First-principles data

## Na2CO3 (space group P63/mmc), +4.5% biaxial strain in the (0001) plane, other dimensions held
HSE06@PBE results
theoretical VBM–CBM gap: 4.7 eV

## InGaP$_{2}$ (space group P3m1, #156)
GGA-PBE results
cell volume per atom: 24 Å3/atom

## beta-K$_{2}$Hg$_{3}$Ge$_{2}$S$_{8}$, +3% uniaxial strain along [100]
GGA-PBEsol results
E$_{strained}$ − E$_{unstrained}$: 1.341 meV per atom
uniaxial stress σ (positive in tension): 0.609 GPa

## YIn$_{5}$N$_{6}$ (space group P2/m, #10)
MS2 results
remark: doubtful: so small a gap may close between the k-points
theoretical VBM–CBM gap: 0.1 eV

## B2 CuZr, -3% biaxial strain in the (111) plane
GGA-PBEsol results
cell volume per atom: 16 Å3/atom

## AgCoAl$_{2}$ (space group R3m, #160)
GGA-PBE results
cell volume per atom: 15 Å3/atom

## Pb2ZrTiO6 (space group I4/m)
BLYP results
lowest optical phonon frequency at Γ (imaginary shown as negative): -104.3 cm⁻¹

## TiVGe4 (space group F222)
r²SCAN results
electronic density of states near the Fermi level (within about 0.2 eV): 0.398 states/eV per atom

## Sr$_{2}$MnTeO$_{6}$ (space group C2/m, #12)
GGA-PBE results
remark: doubtful: it includes the strain energy of another functional's geometry
enthalpy of formation: -2.0 eV per atom

## PbSiC$_{2}$ (space group R3m, #160), -3% biaxial strain in the (0001) plane, other dimensions held
PBE0@PBE results
theoretical E$_{g}$^dir: 2.065 eV

## HfGe$_{2}$ (space group Fddd, #70)
GGA-PBEsol results
cell volume per atom: 17 Å3/atom
lab value: HfGe2 (Cmcm): volume = 18.03 Å³/atom (diffraction)

## CuIn3 (space group Immm)
r2SCAN+rVV10 results
remark: doubtful: it includes the strain energy of another functional's geometry
enthalpy of formation: 0.0 eV per atom

## Ge$_{2}$SbGaTe$_{5}$ (space group P3m1, #156), +0.5% biaxial strain in the (0001) plane
rev-vdW-DF2 results
lattice strain Δd/d$_{0}$ of the (0001) planes: -0.641 %

## WTiV$_{2}$Si$_{4}$ (space group Pmm2, #25), -0.75% biaxial strain in the (100) plane
WC results
theoretical VBM–CBM gap: 0.0 eV

## HfS$_{2}$, two-dimensional (2D) nanosheet
WC results
electron affinity: 5.2 eV

## Ta$_{2}$O$_{5}$ (space group Cmmm, #65)
GGA-PBEsol results
structural energy difference relative to the Pmm2 form: -29.72 meV per atom

## TaNbW$_{2}$S$_{8}$ (space group Pm, #6)
GGA-PBEsol results
enthalpy of formation: -0.7 eV per atom

## Mg$_{3}$SeTe$_{2}$ (space group Imm2, #44), -1.5% uniaxial strain along [100]
GGA-PBEsol results
theoretical E$_{g}$^dir: 2.037 eV

## rock-salt LiH, +0.8% uniaxial strain along [111]
GW (G₀W₀@LDA) results
theoretical VBM–CBM gap: 4.6 eV

## MoTe4Br, sheet
GGA-PBE results
ionization energy: 5.0 eV

## In$_{2}$SbBi (space group P2$_{1}$/m, #11), +2.4% biaxial strain in the (001) plane
GGA-PBEsol results
remark: doubtful
E$_{strained}$ − E$_{unstrained}$: 5.225 meV per atom

## Pb$_{5}$Cl$_{2}$Br$_{8}$ (space group P4/n, #85)
GGA-PBEsol results
theoretical E$_{g}$^dir: 2.484 eV

## Li$_{2}$CuGe (space group F$\bar{4}$3m, #216), on the lattice of Li2AuGe
GGA-PBE results
theoretical VBM–CBM gap: 0.0 eV

## Sr$_{4}$AgCuO$_{8}$ (space group C2/m, #12), -3% biaxial strain in the (001) plane
GGA-PBE results
longest O bond length in the first coordination shell: 2.091 angstrom
lattice strain Δd/d$_{0}$ of the (001) planes: 2.209 %

## Ga2CO (space group P3m1)
SevenNet-l3i5 (machine-learned potential) results
elastic stiffness constant C$_{44}$: 51.03 GPa
VRH Poisson's ratio: 0.324
polycrystalline longitudinal sound velocity: 6.152 km/s
speed of sound (shear waves, polycrystal): 3.142 km/s
θ$_{D}$ from elastic constants: 447.8 K

## GaAlN$_{2}$ (space group Cm, #8), +2.4% biaxial strain in the (001) plane, other dimensions held
GGA-PBE results
theoretical VBM–CBM gap: 2.4 eV

## LaLuO3 (space group C2/m)
r²SCAN results
cell volume per atom: 15 Å3/atom

## Li$_{6}$MgCl$_{8}$ Suzuki phase
GGA-PBE results
theoretical VBM–CBM gap: 6.0 eV

## PbSrSn$_{2}$O$_{6}$ (space group P4mm, #99)
HSE results
theoretical E$_{g}$^dir: 3.318 eV

## La$_{2}$PbSnO$_{6}$ (space group R$\bar{3}$, #148)
GGA-PBE results
cell volume per atom: 17 Å3/atom

## MgCo6P4 (space group P-6m2)
GGA-PBEsol results
enthalpy of formation: -0.7 eV per atom

## LaAgO$_{2}$ (space group R$\bar{3}$m, #166), at 10 GPa
HSE06@PBE results
theoretical E$_{g}$^dir: 4.284 eV